Calculated properties

Formula & Symmetry & expt. & Method & Average volume per atom [A^3/atom] \\
\hline
Ho6RuAu2 & P-62m & - & DFT (r2SCAN) & 25 \\
ScRh2Si (scandium rhodium silicide) & Fm-3m, No. 225 & - & DFT (r2SCAN) & 14 \\
Rb2Zn3Te4 (rubidium zinc telluride) & Ibam, No. 72 & - & r2SCAN+rVV10 & 32 \\
LiCuO2 (lithium copper oxide) & C2/c, No. 15 & - & r2SCAN+rVV10 & 10 \\
AgFeTiS4 (silver iron titanium sulfide) & Imma, No. 74 & - & DFT (r2SCAN) & 19 \\
Th3P4-type trihafnium tetranitride & - & volume 10.75 Å³/atom (diffraction) & r2SCAN+rVV10 & 11 \\
Y2Pd3Te3 (yttrium palladium telluride) & Cc, No. 9 & - & r2SCAN+rVV10 & 25 \\
Y8Fe2As9 (yttrium iron arsenide) & C2/m, No. 12 & - & DFT (r2SCAN) & 23 \\